First-principles data

## TiZrN$_2$O (#12)
MACE-MPA-0 (machine-learned potential) results
mean atomic volume: 12.5 Å^3/atom

## ordered PbS$_{0.6}$Se$_{0.4}$ (#166), -1.5% uniaxial strain along [0001]
SevenNet-l3i5 (machine-learned potential) results
mean atomic volume: 28.2 Å^3/atom

## Al$_3$CoLa$_3$Si$_2$ (#189)
DFT-r2SCAN results
mean atomic volume: 21.7 Å^3/atom

## FeSi-type SnRh
BEEF-vdW results
mean atomic volume: 17.9 Å^3/atom
observed: volume 16.92 Å³/atom (diffraction)

## YSc2InN4 (R3m)
MACE-MPA-0+D3(BJ) (machine-learned potential) results
mean atomic volume: 12.4 Å^3/atom

## 15R-ZnS (#160), +4.5% biaxial strain in the (0001) plane
r2SCAN+D4 results
mean atomic volume: 20.6 Å^3/atom
observed: unstrained ZnS (15-layer polytype, R3m): volume 19.85 Å³/atom (diffraction)

## In4AlN2As3 (R3m)
HISS results
mean atomic volume: 21.2 Å^3/atom

## GaMnGe (#129), -2.4% biaxial strain in the (100) plane
DFT-r2SCAN results
mean atomic volume: 15.3 Å^3/atom

## PtK$_4$P$_2$S$_8$ (#2)
r2SCAN+rVV10 results
mean atomic volume: 25.4 Å^3/atom

## HgSr$_2$Ge (#139)
WC results
mean atomic volume: 28.8 Å^3/atom

## ZnRh$_2$Ta (#47)
DFT-HSE06 results
mean atomic volume: 14.7 Å^3/atom

## PF$_5$ (#194), at 0.5 GPa
PET-MAD-S 1.6+D3(BJ) (machine-learned potential) results
mean atomic volume: 12.3 Å^3/atom

## Ga$_3$InY$_4$Se$_2$ (#6)
DFT-PBEsol results
mean atomic volume: 22.3 Å^3/atom

## Ge5Si2C (Cmm2)
MACE-MPA-0 (machine-learned potential) results
mean atomic volume: 19.0 Å^3/atom

## ZrRb$_2$F$_4$Cl$_2$ (#12)
DFT-HSE06 results
mean atomic volume: 23.8 Å^3/atom

## Nb$_2$CN (#194)
DFT-PBEsol results
mean atomic volume: 11.0 Å^3/atom

## Cd$_3$MgS$_2$Se$_2$ (#160), +2% biaxial strain in the (0001) plane
r2SCAN+SOC results
mean atomic volume: 21.5 Å^3/atom

## PbZnS2 (Pmn21), at 2 GPa
r2SCAN+rVV10 results
mean atomic volume: 23.5 Å^3/atom

## Au$_4$Si (#121)
PET-OMat-S (machine-learned potential) results
mean atomic volume: 18.5 Å^3/atom

## Rh3Mg2In (P-3m1)
MS1 results
mean atomic volume: 15.3 Å^3/atom

## Hg$_4$BeS$_3$Te$_2$ (#160)
DFT-r2SCAN results
mean atomic volume: 27.1 Å^3/atom

## AlIn$_5$P$_4$Sb$_2$ (#156)
DFT-PBEsol results
mean atomic volume: 27.3 Å^3/atom

## GaNbTi$_2$ (#225)
DFT-r2SCAN results
mean atomic volume: 16.3 Å^3/atom

## IrPdCuGa (F-43m), at 5 GPa
DFT (LDA) results
mean atomic volume: 12.7 Å^3/atom